Compound  Symmetry  System  experiment  Method  Result
Sr2Ag2CoO2Se2  I4/mmm, tetragonal  -  ordered moment = 3.7 μB (for Co, 5 K, powder neutron diffraction)  r2SCAN meta-GGA  D(E) averaged from about 0.2 eV below to about 0.2 eV above E_F 0.073 states/eV per atom; spin polarisation near the Fermi level -36.92 %; maximum atom-resolved spin moment 2.396 Bohr magnetons
strontium superoxide  C2/c, monoclinic  under +1.2% shear between [100] and [010]  -  DFT-LDA  D(E) averaged from about 0.2 eV below to about 0.2 eV above E_F 1.002 states/eV per atom; strain energy per atom 0.122 meV per atom; stress in shear 0.317 GPa